Simulation summary

Task: estimate the PBEsol result for Sr2RuBiO6 [Fm-3m, no. 225].
Answer: heat of formation -1.8 eV per atom

Task: estimate the WC result for Ga2Al3As4Sb [Imm2, no. 44].
Answer: electron effective mass m* 0.08 m_e

Q: What does rSCAN give for Ti4MoRh3 [P4/mmm, no. 123] (remark: doubtful: it includes the strain energy of another functional's geometry)?
A: The heat of formation is -0.7 eV per atom.

Q: What does r2SCAN give for Sr4GaSi3 [Pmm2, no. 25] (+1% uniaxial strain along [001], other dimensions held)?
A: The near-Fermi-level density of states (DOS, window half-width ≈ 0.2 eV) is 0.272 states/eV per atom, the total energy per atom referenced to zero strain is 0.541 meV/atom and the axial stress under uniaxial loading (tensile positive) is 0.693 GPa.

Q: What does r2SCAN give for LiAgCu4Ga2S8 [Amm2, no. 38] (+2% biaxial strain in the (010) plane)?
A: The distance from Ga to its farthest first-shell neighbor is 2.320 Å and the (010) out-of-plane strain is -2.308 %.

Q: What does OFR2 give for ε-Bi2O3?
A: The calculated VBM–CBM gap is 2.4 eV.
Experiment gives Bi2O3 (phase not stated) a band gap of 2.8 eV (300 K, direct).

Q: What does HSE06 give for MgCu2SnTe4 [Amm2, no. 38]?
A: The near-Fermi-level density of states (DOS, window half-width ≈ 0.2 eV) is 0.122 states/eV per atom.

Task: estimate the r2SCAN+D3(BJ) result for 6R-TaS2.
Answer: volume per atom 19 Å3/atom
Measurements on TaS2 (Fmm2) find a volume of 35.06 Å³/atom (diffraction).